* gamma-H2Mg (Pbcn), +0.8% [010] uniaxial strain: TM volume 9.6 Å³ per atom [experiment: unstrained H2Mg (P42/mnm): volume = 10.27 Å³/atom (diffraction)]
* AlB4N5 (I-4m2): HSE06 volume 6.6 Å³ per atom
* CaLa2O6Sn (R-3): SG4 volume 14.4 Å³ per atom
* HfNbO6Pb2 (Fm-3m): PBEsol volume 13.6 Å³ per atom